## Al$_5$NiCoTa [Pmm2]
DFT (PBEsol) results
volume: 13.8 Å³/atom

## In$_2$AuAg$_3$Ba$_3$ [Cm], biaxial ε$_∥$ = -1%, (100) plane
DFT (PBEsol) results
volume: 28.4 Å³/atom

## AlNi$_2$V [P4/mmm], biaxial ε$_∥$ = +2%, (001) plane
MS-PBEl results
volume: 11.9 Å³/atom

## RuAg2O2F4 [C2/m], -1% biaxial strain in the (010) plane
DFT (r2SCAN) results
volume: 14.4 Å³/atom

## wurtzite BeO, -1.2% axial strain in the [1$\bar{1}$00] direction
r2SCAN+rVV10 results
volume: 6.8 Å³/atom
measured: unstrained BeO (P63mc): volume 6.90 Å³/atom (diffraction)

## Nb$_4$TiN$_5$ [C2/m], under 12 GPa pressure
DFT (r2SCAN) results
volume: 10.2 Å³/atom

## CdMg2ZnS4 [P3m1], P3m1 order with 30% unlike pairs
hybrid DFT (HSE06) results
volume: 22.7 Å³/atom

## MgPb3SnS5 [R3m]
N12 results
volume: 23.8 Å³/atom